{"formula": "Zr2NbAu", "sg": "P4/mmm", "xc": "r2SCAN meta-GGA", "quadrupole coupling size (Nb) [MHz]": 75.7, "highest NQR line (Nb) [MHz]": 12.6}
{"formula": "NaClO4·2H2O", "sg": "P-1", "xc": "r2SCAN+rVV10", "quadrupole coupling size (Cl) [MHz]": 1.23, "highest NQR line (Cl) [MHz]": 0.673}
{"formula": "In2Ti3Se6", "sg": "P-1", "xc": "r2SCAN meta-GGA", "calculated band gap [eV]": 0.00}
{"formula": "YPdPt2Ga2", "sg": "P-3m1", "xc": "r2SCAN meta-GGA", "volume [Å³/atom]": 17.4}
{"formula": "Ca4Cu3In", "sg": "Pmm2", "xc": "r2SCAN meta-GGA", "electrons per atom (filled shells, Cu 3d)": 9.9, "band centre from the Fermi level (filled shells, Cu 3d) [eV]": -2.94, "electrons per atom (filled shells, In 5s)": 1.6, "band centre from the Fermi level (filled shells, In 5s) [eV]": -5.46, "electrons per atom (filled shells, In 5p)": 3.2, "band centre from the Fermi level (filled shells, In 5p) [eV]": -1.72}
{"formula": "TlU2Se6", "sg": "Immm", "xc": "r2SCAN+rVV10", "volume [Å³/atom]": 27.1, "expt.": "volume = 26.97 Å³/atom (100 K, diffraction)"}
{"formula": "Ba2AgAu", "sg": "Amm2", "xc": "r2SCAN meta-GGA", "resistivity times mean free path along worst axis [×10⁻¹⁶ Ω m²]": 28.1}
{"formula": "Y2Ni4AuAs3", "sg": "P-4m2", "xc": "r2SCAN meta-GGA", "interband ε2 (0.5 eV)": 64, "interband ε2 (0.75 eV)": 38, "interband ε2 (1 eV)": 27, "interband ε2 (1.25 eV)": 24, "interband ε2 (1.5 eV)": 18, "interband ε2 (2 eV)": 13}
{"formula": "Cs4CaMn3F12", "sg": "Im-3m", "xc": "HSE06 hybrid DFT", "sizes of the largest moments within atomic spheres (Mn) [μB]": 4.28}
{"formula": "Co3(PO4)4", "sg": "P21/c", "xc": "r2SCAN+U", "electron density of states mass [m_e]": 11, "effective density of conduction states at 300 K [per cm³]": 8.7e+20, "distance to the next conduction band of its spin [eV]": 0.00, "hole mass [m_e]": 11, "hole density of states mass [m_e]": 6.1, "effective density of valence states at 300 K [per cm³]": 3.8e+20}
{"formula": "RhGa2Ge", "sg": "Cmcm", "xc": "r2SCAN meta-GGA", "electrons per atom (filled shells, Ge 4s)": 1.5, "band centre from the Fermi level (filled shells, Ge 4s) [eV]": -8.40, "electrons per atom (filled shells, Ge 4p)": 2.3, "band centre from the Fermi level (filled shells, Ge 4p) [eV]": -4.21}
{"formula": "Sr3YPt8", "sg": "R3m", "xc": "r2SCAN meta-GGA", "colour CIELAB (L*)": 81, "colour CIELAB (a*)": -1, "colour CIELAB (b*)": 6, "colour CIELAB (C*)": 6}